First-principles data

| Compound | Symmetry | System | measured | Method | Workfunction [eV] |
|---|---|---|---|---|---|
| hexagonal close-packed Rh | - | (11-20)-oriented surface, d_slab = 5.5 Å | Rh (Fm-3m): work function 5.03 eV (photoelectric) | GGA-PBEsol | 4.76 |
| dhcp Co | P63/mmc | (0001) surface, 6.0 Å film | Co (hcp, P63/mmc): work function 5.1 eV ((0001) face, 300 K, photoemission) | GGA-PBE | 5.03 |
| Ag3Au | #194 | (0001)-oriented surface, d_slab = 9.6 Å | - | PW91 | 4.60 |
| Sn4Cu3Au | #12 | (010)-oriented surface, d_slab = 10.7 Å | - | GGA-PBE | 4.27 |
| VSi | #38 | (010)-oriented surface, d_slab = 9.0 Å | - | revPBE | 3.96 |
| AuSrSi3 | #107 | (100)-oriented surface, d_slab = 4.4 Å | - | r2SCAN meta-GGA | 4.08 |
| ZrBeB | #187 | (11-20)-oriented surface, d_slab = 6.8 Å | - | GGA-PBEsol | 3.69 |
| Ir2MoZrSi2 | #31 | (100)-oriented surface, d_slab = 7.6 Å | - | GGA-PBEsol | 4.63 |